DFT results

r2SCAN run on ThMn2P2 (P21/m) finished: net moment = 0.00 μB/atom
r2SCAN run on CuCd2ScTe4 (R3m) finished: volume = 30.4 Å³/atom
r2SCAN+rVV10 run on BaSr2Te4 (Immm) finished: density = 4.97 g/cm³, cohesive energy = 3.98 eV/atom
PBE run on marcasite-type RuN2 finished: volume = 9.1 Å³/atom
r2SCAN run on BaP2N4 (Imm2) finished: density = 4.58 g/cm³, energy above competing phases = 39 meV/atom, cohesive energy = 5.00 eV/atom
r2SCAN+rVV10 run on LiVO3 (P21/m) finished: net moment = 0.00 μB/atom
an optimally tuned hybrid (PBE-based, with a spin-orbit correction) run on Na2GeO3 (Cmc21) finished: calculated excess of the least direct gap over the band gap, by the optimally tuned hybrid = 0.22 eV
r2SCAN+U run on LiNi2O4 (P4122) finished: energy of formation = -1.22 eV/atom
an optimally tuned hybrid (PBE-based) run on KMgBi (P4/nmm) finished: tuned share of exact exchange at short range = 34.9 %, spread of the Wannier function that it's tuned on = 3.85 Å²
DD-r2SCANH with spin-orbit coupling run on Ca2WPN5 (Cc) finished: excess of the least direct gap over the band gap by DD-r2SCANH = 0.17 eV
r2SCANh run on GaTaO4 (I41md) finished: calculated least direct gap = 3.85 eV, density = 8.09 g/cm³, energy above competing phases = 40 meV/atom
r2SCAN run on Hf3Ni2PtSn3 (Imm2) finished: bulk modulus = 142 GPa
r2SCAN run on Ag2TiO3 (Fddd) finished: net moment = 0.00 μB/atom
r2SCAN run on SrMnO3 (Pnma) finished: calculated least direct gap = 2.95 eV; vs measured: SrMnO3 (4H hexagonal perovskite, P63/mmc): band gap = 2.5 eV (film, UV-Vis transmission)
r2SCAN+rVV10 run on CsKAgSb (P21/m) finished: net moment = 0.00 μB/atom
r2SCAN run on K2Mo3S13 (Cm) finished: energy of formation = -0.70 eV/atom